Calculated properties

* Ni3RuSi4 (space group Pm): r²SCAN+rVV10 formation energy from the elements -0.54 eV/atom
* magnesium phosphide (space group P-3m1): WC formation energy from the elements -0.68 eV/atom [experiment: Mg3P2 (cubic, Ia-3): formation enthalpy = -466 kJ/mol]
* ordered RuGe0.5Si0.5 (space group P4/mmm): DFT (PBEsol) formation energy from the elements -0.50 eV/atom
* CrZnTl2F7 (space group Ima2): PBE+U formation energy from the elements -2.59 eV/atom
* ferroelectric lithium niobate (space group R3c): DFT (PBEsol) (remark: doubtful: it includes the strain energy of another functional's geometry) formation energy from the elements -2.64 eV/atom [experiment: formation enthalpy = -1342 kJ/mol (rhombohedral, powder, 298 K, oxide melt solution calorimetry with thermochemical cycle)]
* NiMoTi2Si4 (space group Pm): DFT (PBEsol) formation energy from the elements -0.55 eV/atom
* Al4AsN3 (space group P-43m): DFT (PBEsol) formation energy from the elements -0.85 eV/atom
* ZrHf3Si4 (space group Pmm2): PW91 (remark: doubtful: it includes the strain energy of another functional's geometry) formation energy from the elements -0.47 eV/atom